Simulation summary

MS2 run on wurtzite BeTe, neutral beryllium interstitial, supercell size: 48 atoms, chemical potential limit: Be-rich (remark: doubtful: it includes the strain energy of another functional's geometry) finished: defect formation energy = 4.0 eV
HSE06@PBE run on ZrHfSi2O8 (space group I-4m2) finished: computed widest gap near the Fermi level = 6.812 eV, computed gap between filled and empty levels = 6.812 eV
LDA run on TiS2 (space group P-3m1), free-standing 2D crystal, 3L finished: cleavage energy = 0.4 J/m²
r2SCAN run on α-PbO2-type GeO2, nitrogen replacing oxygen, 1 of 16 replaced finished: lattice constant a = 4.315 Å, lattice constant b = 5.360 Å, lattice constant c = 4.802 Å, mean distance from the doped site to its 3 nearest neighbours = 1.919 Å, change in volume per atom = 0.920 %
r2SCAN run on Ga2NAs (space group P3m1) finished: density of states within about 0.2 eV of the Fermi level = 0.121 states/eV per atom
HSE06@PBE run on ordered Mg0.25Zn0.75O (space group Cm), (010) surface plane, 6.5 Å thick film finished: computed smallest direct gap = 3.582 eV [observed: Mg0.25Zn0.75O (alloy, wurtzite, P63mc): band gap = 3.8 eV (film, 300 K, optical absorption)]
PBEsol run on ordered Mg0.75Zn0.25O (space group Pmm2), lithium replacing zinc, at +0.75% equibiaxial strain parallel to the (010) plane ({0001} in the hexagonal setting), 1 of every 4 replaced (remark: doubtful) finished: net spin moment of the cell = 0.450 μB, largest spin moment on one atom = 0.073 μB
PBEsol run on NiKRbF6 (space group F-43m) finished: mean electronic relative permittivity = 2.373
PBEsol run on Ti3Hf3C2N4 (space group Cm), neutral hafnium vacancy defect (next to 3 C and 3 N), 36-atom cell, chemical potentials of the pure elements finished: defect formation energy = 5.2 eV
PBEsol run on Ni2CoCl5Br (space group Cm) finished: largest spin moment on one atom = 2.426 μB
PBE run on Al2GaAs3 (space group Imm2), (010) surface, 18.3 Å film finished: electron affinity = 4.2 eV
PBEsol run on ordered Cs0.5Rb0.5H (space group P4/mmm) finished: volume = 29 Å³ per atom
PBEsol run on Cu2O (space group Pn-3m), P substituting for O, 1 in 8 finished: substitution energy = 2.4 eV
revPBE run on rutile SnO2, (001) surface plane, 6.4 Å thick film (remark: doubtful: it includes the strain energy of another functional's geometry) finished: surface energy = 1.4 J/m²
r²SCAN+rVV10 run on AlBN2 (space group Amm2) (remark: doubtful: the cell and its end members may not have kept one structure) finished: energy of mixing from BN and AlN in the P-6m2 structure = 215.0 meV/atom
PBE+D3(BJ) run on ordered InSe0.5S0.5 (space group R3m), free-standing 2D crystal, 2L finished: cleavage energy = 0.3 J/m²